monoclinic Ga2O3 | revPBE | computed bandgap: 2.09 eV [experiment: band gap = 4.87 eV (single crystal)]
CoFe [R-3m], (11-20) surface, 8.7 Å film | GGA-PBEsol (remark: doubtful) | average DOS within approximately ±0.2 eV of the Fermi level: 1.178 states/eV per atom
HfZrO4 [Pmmn], (100) surface, 3.6 Å film | GGA-PBE | computed min. direct gap: 3.749 eV
Ge5STe4 [Cm, no. 8] | revPBE | me*: 0.23 mₑ
WMo2Se6 [Cm, no. 8] | PBE+D3(BJ) (remark: doubtful) | me*: 0.54 mₑ
Ti2CN [R-3m], neutral C-on-N antisite, 28-atom cell, from the pure elements | PET-OMat-S (machine-learned potential) | energy of formation: 1.80 eV
WMoSe4 [Pmma, no. 51], V_Se^{0} (next to 1 Mo and 2 W), 24-atom cell, μi = μi(pure element) | LDA (remark: doubtful: it includes the strain energy of another functional's geometry) | energy of formation: 3.66 eV
TaSi2 [I4/mmm, no. 139], (110) face, film 9.3 angstroms in thickness | SevenNet-0 (machine-learned potential) | surface energy: 1.22 J m⁻²
L12-ordered Fe3Pt | r²SCAN (remark: doubtful: it includes the strain energy of another functional's geometry) | formation energy per atom: -0.16 eV/atom
cubic Laves phase Mg2La, Cd_Mg, substitution level 1/16 | SCAN (remark: doubtful: it includes the strain energy of another functional's geometry) | substitutional energy: -0.75 eV
W2C [Pbcn], B substituting for C, 1 in 8 | r²SCAN | average DOS within approximately ±0.4 eV of the Fermi level: 0.434 states/eV per atom
Al2MnCu [P4/mmm], (110) surface, 8.0 Å film | GGA-PBEsol | net magnetization: 0.67 μ_B/atom
fcc Cu, (110) face, film 8.8 angstroms in thickness | EAM (force field) | surface energy: 1.41 J m⁻² [experiment: Cu (Fm-3m): mean surface energy = 1.73 J/m² (at high temperature, zero creep)]
SrAgCoAs2 [P4/nmm, no. 129] | GGA-PBE | lowest optical phonon frequency at Γ (imaginary shown as negative): 63.94 cm-1
InGaSe2, Pb_In in a sheet, substitution level 1/9 | HSE06 (remark: doubtful) | total spin magnetic moment of the cell: 1 μB
AlTaO4 [Pbcn], neutral Al vacancy, 48-atom cell | r²SCAN | avg. 1NN radial relaxation around the defect (+ outward, − inward): 0.176 Å | maximum change in position of a host atom: 0.219 Å
Sn8TeS3Se4, nanosheet | LDA (remark: doubtful: the cell and its end members may not have kept one structure) | enthalpy of mixing from the two-dimensional end members Sn2SSe and Sn2TeSe of the same structure type: 0.600 meV/atom
FePd [P63/mmc, no. 194], (10-10) face, film 4.6 angstroms in thickness | GGA-PBEsol | average DOS within approximately ±0.2 eV of the Fermi level: 0.656 states/eV per atom | near-EF spin polarization: -51.19 % | largest single-site spin moment (m_max): 2.979 μB
3R-WS2 [R3m, no. 160], nanosheet, number of layers: 5 | r2SCAN+rVV10 | computed bandgap: 1.04 eV [experiment: WS2 (R3m): optical gap = 2.02 eV (film, 1 layer, photoluminescence band centre)]
Ba2SrTi3O9 [P-3m1, no. 164] | r²SCAN (remark: doubtful) | directionally averaged hole effective mass (harmonic mean): 1.183 mₑ
Ru2PAs [Pmn21], (100) surface, 4.8 Å film | GGA-PBEsol | computed bandgap: 0.00 eV
LaAlO3 [I4/mcm, no. 140], La_Al^{0}, 40-atom cell, μi = μi(pure element) | GGA-PBE | energy of formation: 4.91 eV
InGaMgO4 [R3m, no. 160], (11-20) face, film 5.0 angstroms in thickness | PBE+D3 | IP: 5.72 eV
SnGe [C2/m], (100) surface, 16.1 Å film | PW91 | workfunction: 4.32 eV
Ag4AuCuSn6 [R-3, no. 148] | PET-OMAD-S (machine-learned potential) (remark: doubtful: the cell and its end members may not have kept one structure) | ΔH_mix relative to Au5CuSn6 (R-3) and Ag5CuSn6 (R-3): 1.334 meV/atom
Pb6SSe3Te2 [P3m1, no. 156], Cu_i^{0}, calculated in a cell of 48 atoms | GGA-PBEsol | maximum change in position of a host atom: 0.371 Å
Sc2TaNbO8 [Cm, no. 8] | GGA-PBE (remark: doubtful) | directionally averaged hole effective mass (harmonic mean): 1.599 mₑ
CsTlSnCl6 [F-43m, no. 216] | GGA-PBEsol | formation energy per atom: -1.32 eV/atom
CuGeAs [F-43m], neutral N interstitial, 24-atom cell | LDA | maximum change in position of a host atom: 0.483 Å
Zn3SSeTe [P3m1, no. 156], S_Se^{0}, calculated in a cell of 24 atoms | GGA-PBEsol | avg. 1NN radial relaxation around the defect (+ outward, − inward): -0.083 Å | maximum change in position of a host atom: 0.113 Å
RbCdBr3 [Pm-3m, no. 221] | r²SCAN | computed bandgap: 1.45 eV
zinc-blende AlP [F-43m], (110) surface, 7.7 Å film | GGA-PBEsol | computed bandgap: 1.29 eV [experiment: bulk AlP (F-43m): band gap = 2.45 eV (300 K)]